As measured, MnGa4 (Im-3m) has an ordered moment of 0.8 μB (cubic PtHg4 type, for Mn, 1.5 K, neutron powder diffraction). At the PBEsol level, MnGa4 [Im-3m] shows an electronic DOS in a window of about ±0.4 eV centered on the Fermi energy of 0.372 states/eV per atom and a largest single-site spin moment (m_max) of 1.039 μB.
At the r2SCAN+D3(BJ) level, a freestanding sheet of Zn2PBr [P3m1, #156] (1 layer) shows an average nearest-neighbour interatomic distance of 2.354 Å, a height difference Δz between the highest and lowest atoms of 3.670 Å and a unit-cell edge length a of 3.960 Å.
At the LDA level, the (100) surface of Cu2NI [I-4m2, #119] (3.5 Å film) shows a specific surface energy of 0.6 J/m^2.
At the PET-MAD-S 1.6 (machine-learned potential) level, the (110) surface of bcc Ra (10.7 Å film) shows a specific surface energy of 0.2 J/m^2.
At the vdW-DF-cx level, copper replacing iron (CuFe) in LiFeP [P4/nmm, #129] (1 in 8) (remark: doubtful: it includes the strain energy of another functional's geometry) shows a ΔE_sub of 0.8 eV.
At the r²SCAN level, Ca substituting for Y in Y2ScGaN4 [R-3m] (25% Ca) shows a unit-cell edge length a of 3.307 Å, a c of 31.78 Å, an average nearest-neighbor distance at the 6-coordinate dopant site of 2.473 Å and a relative variation of the volume per atom of 0.266 %.
According to PBE+D3(BJ), the neutral antimony vacancy (VSb) (site 2 of 3) in BiSb3Se2Te4 [P1, #1] (30-atom cell) has an average nearest-neighbor outward relaxation at the defect site of -0.036 Å and a largest host-atom relaxation distance of 0.185 Å.
At the SevenNet-l3i5 (machine-learned potential) level, Sn3Ge3N8 [P-6, #174] shows an isotropic shear modulus μ (Hill approximation) of 51.56 GPa, a VRH Young's modulus of 134.4 GPa, a c11 of 180.5 GPa, a c12 of 91.62 GPa, a c13 of 57.20 GPa and a c33 of 256.1 GPa.